With DFT (PBE), we obtain for monoclinic PbSnSi2CGe3 in No. 6 (superlattice with a 2 + 2 repeat) a volume of 23.7 Å³ per atom.
Calculations on monoclinic PbSnPd4Ge2 in No. 4 (superlattice with a 2 + 2 repeat) with r2SCAN meta-GGA yield a volume of 18.3 Å³ per atom.
With r2SCAN meta-GGA, we obtain for orthorhombic ordered LaPtSi0.5Ge0.5 in No. 44 (superlattice with a 1 + 1 repeat) a volume of 22.6 Å³ per atom.
With SevenNet-0 (machine-learned potential), we obtain for trigonal InCuCo in No. 156 a volume of 14.9 Å³ per atom.
With DFT (PBEsol), we obtain for orthorhombic FeSeS in No. 31 a volume of 14.4 Å³ per atom.
Calculations on monoclinic Sn4CuAgNi2 in No. 10 with DFT (PBEsol) yield a volume of 18.4 Å³ per atom.
Calculations on hexagonal ordered Ti0.5Zr0.5N in No. 187 with MACE-MPA-0 (machine-learned potential) yield a volume of 10.8 Å³ per atom.
Calculations on 2H-WSSe with DFT-LDA yield a volume of 18.3 Å³ per atom.
With DFT (PBEsol), we obtain for tetragonal RbCsSe in No. 129 (superlattice with a 1 + 1 repeat) a volume of 44.7 Å³ per atom.
With MACE-MPA-0 (machine-learned potential), we obtain for tetragonal Al2Cu2AgNi in No. 99 (superlattice with a 1 + 1 repeat) a volume of 13.3 Å³ per atom.
With SevenNet-0 (machine-learned potential), we obtain for Fe4MnPtPd2 in Pmmm (2 + 2 superlattice) a volume of 13.1 Å³ per atom.
With DFT (PBEsol), we obtain for Al2Ga2P2AsSb in Cm (4 + 4 superlattice) a volume of 22.9 Å³ per atom.
With SevenNet-0 (machine-learned potential), we obtain for orthorhombic SnZrSi4C2Ge4 in No. 25 (superlattice with a 1 + 1 repeat) a volume of 19.1 Å³ per atom.
Calculations on Cd2Hg2S2TeSe in Pm (1 + 1 superlattice) with DFT (PBE) yield a volume of 29.8 Å³ per atom.
With DFT (PBEsol), we obtain for Zr2Ta2C2PN in P4/mmm (2 + 2 superlattice) a volume of 12.9 Å³ per atom.
Calculations on Ca4AsPO in P4/mmm (2 + 2 superlattice) with DFT (PBEsol) yield a volume of 21.7 Å³ per atom.
With PET-OMat-S (machine-learned potential), we obtain for GaAlNAs in P3m1 a volume of 17.0 Å³ per atom.
Calculations on WMoSe4 in P-6m2 with DFT-LDA yield a volume of 19.5 Å³ per atom.
Calculations on TiSnO4 in Cmmm (1 + 1 superlattice) with PBEsol+U yield a volume of 11.4 Å³ per atom.
With PET-MAD-S 1.6 (machine-learned potential), we obtain for orthorhombic GaWB in No. 63 a volume of 11.5 Å³ per atom.
In the lab, HfO2 (P21/c) shows a volume of 11.53 Å³/atom (diffraction). Calculations on rutile HfO2 in P42/mnm with MACE-MPA-0 (machine-learned potential) yield a volume of 12.7 Å³ per atom.
Calculations on trigonal SbAlNAs in No. 156 with DFT (PBE) yield a volume of 21.2 Å³ per atom.
Calculations on monoclinic VW2TiC2 in No. 6 with PET-MAD-S 1.6 (machine-learned potential) yield a volume of 12.1 Å³ per atom.
With optB88-vdW, we obtain for orthorhombic In4N2SbAs in No. 25 (superlattice with a 1 + 1 repeat) a volume of 23.8 Å³ per atom.
With DFT (PBEsol), we obtain for rhombohedral ordered Sn0.5Ge0.5Te in No. 160 (superlattice with a 4 + 4 repeat) a volume of 28.6 Å³ per atom.
With PET-OMat-S (machine-learned potential), we obtain for Co2NiPtGe2Si2 in P4mm (2 + 2 superlattice) a volume of 13.1 Å³ per atom.
Calculations on monoclinic Mo2WTaAs2P2 in No. 6 (superlattice with a 1 + 1 repeat) with r2SCAN meta-GGA yield a volume of 15.6 Å³ per atom.
With DFT (PBE), we obtain for tetragonal PdNi in No. 129 (superlattice with a 2 + 2 repeat) a volume of 13.2 Å³ per atom.
With PET-OMat-S (machine-learned potential), we obtain for Zn4SeSTe2 in P3m1 (1 + 1 superlattice) a volume of 25.7 Å³ per atom.
Experiment gives Li (Fm-3m) a volume of 21.35 Å³/atom (diffraction). With DFT (PBE), we obtain for face-centered cubic lithium a volume of 20.2 Å³ per atom.
With PET-OMAD-S (machine-learned potential), we obtain for tetragonal ordered Zn0.5Cd0.5S0.5Te0.25Se0.25 in No. 113 (superlattice with a 2 + 2 repeat) a volume of 24.8 Å³ per atom.
With rev-vdW-DF2, we obtain for monoclinic ordered Sn0.25Ge0.75Te0.25Se0.5S0.25 in No. 6 (superlattice with a 2 + 2 repeat) a volume of 25.2 Å³ per atom.